Crystal & Symmetry & Case & measured & Functional & Remark & Magnetization M [Bohr magnetons per atom] \\
\hline
YMn3Ta3Ge6 & P6mm & - & - & AM05 & - & 0.47 \\
monoclinic Cr3Se4 & - & under uniaxial strain of +2% in the [010] direction, other dimensions fixed & - & LDA & - & 1.37 \\
LuVO3 & Pm-3m & on the lattice of PrVO3 & - & PBEsol+U & doubtful & 0.13 \\
Co2PtO4 & Imma & - & - & PBE & not the ground state & 0.82 \\
GdAs (gadolinium arsenide) & Fm-3m & - & - & HSE06 & - & 3.51 \\
Pb2FeTaO6 (lead iron tantalate) & P4/mmm & strained +5.4% in shear between [110] and [001] & - & AM05 & not the ground state & 0.39 \\
YMn6Sn6 & P6/mmm & -1.2% uniaxial strain along [0001] & - & PBE & - & 0.98 \\
spinel magnesium ferrite & - & - & saturation moment per atom 0.157 μB (spinel) & PBE+U & not the ground state & 1.43 \\
Li2IrMoO6 & R-3 & - & - & PBE & - & 0.10 \\
MgMn4S6 & R-3 & -3.6% biaxial strain in the (0001) plane, other dimensions held & - & PBE & - & 0.01 \\
rhombohedral BiFeO3 & R3c & +0.8% uniaxial strain along [0001] & BiFeO3 (perovskite): saturation moment per atom 0.01 μB (in a saturating field, 5 K, weak ferromagnetism of canted antiferromagnet, epitaxial film, SQUID magnetometry) & PBE & not the ground state & 0.78 \\
Cr2OSeBr2 & Pmm2 & on the lattice of Cr2OSBr2 & - & PBE & - & 1.00 \\
TiFe3N & Pm-3m & - & - & optB88-vdW & - & 0.32 \\
FeZn3Ni3Ge & P4mm & on the lattice of FeCo3Ni3Ge & - & PBEsol & - & 0.32 \\
MnSb2Se4 & C2/m & ↑↓↑↓ spin stacking of (001) planes & - & optB88-vdW & - & 0.00 \\
GdNi9Al2 & R-3m & - & - & PBE+U & - & 0.45 \\
MnCo2 & Fd-3m & - & - & LDA & - & 1.90 \\
alabandite (manganese sulfide) & - & (001) plane strained biaxially by +1.2% & - & revPBE & not the ground state & 2.31 \\
CuMnO2 & P-1 & 4.5 GPa & - & mBJ & - & 0.00 \\
CuInO2 & P-6m2 & on the lattice of CuScO2 & - & PW91 & - & 0.01 \\
La2FeAlO6 & Fm-3m & - & - & r²SCAN+rVV10 & - & 0.50 \\
BaSrFe4Se6 & Amm2 & spins alternating (100) planes & - & PBE & - & 0.00 \\
MgCdCr4Se8 & F-43m & ferromagnetic order & - & PBE & - & 0.86 \\
FePtPdNi & R3m & +2% biaxial strain in the (10-10) plane, other dimensions held & - & PBEsol & - & 1.02 \\
CoMnVS4 & Imma & - & - & WC & - & 0.93 \\
gamma-sodium ferrite & - & P41212 starting geometry & NaFeO2 (R-3m): saturation moment per atom 1.25 μB (in a saturating field, pulsed-field magnetization to 25 T) & optB86b-vdW & not the ground state & 1.24 \\
FeCoNiPb & F-43m & - & - & PBE & - & 1.09 \\
CuGaCr2Se6 & R3 & - & - & r2SCAN & - & 0.44 \\
B2 PdMn & Pm-3m & (110) plane strained biaxially by +3% & - & PBE & - & 0.00 \\
ScMn2O4 & Imma & - & - & PBE+U & - & 0.00 \\
NdMn2Si2 & I4/mmm & +2.25% uniaxial strain along [110] & unstrained NdMn2Si2 (ThCr2Si2 type, I4/mmm): saturation moment per atom 1.03 μB (powder, 4.2 K, at 20 kOe, Faraday method) & PBEsol & - & 1.28 \\
Ba2FeNbO6 (barium iron niobate) & P4/mmm & P4/mmm-type order, 67% pairs of dissimilar atoms & - & PBEsol & - & 0.43 \\